Q: What does LDA give for PtGe2 (Fm-3m)?
A: The volume is 17.6 Å³/atom.
As measured, PtGe2 (Pnnm) has a volume of 17.39 Å³/atom (diffraction).

Q: What does r²SCAN give for MgS3Sn2 (Immm)?
A: The volume is 22.5 Å³/atom.

Q: What does optB88-vdW give for SnPb3F4Br4 (Cm) (-1.6% uniaxial strain along [010]) (remark: doubtful: the cells may differ in a second way, such as a distortion that only some of them made, so their differences needn't come from the stated change)?
A: The volume is 27.8 Å³/atom.

Task: estimate the r²SCAN result for AlCu3NbTi (Amm2).
Answer: volume 14.1 Å³/atom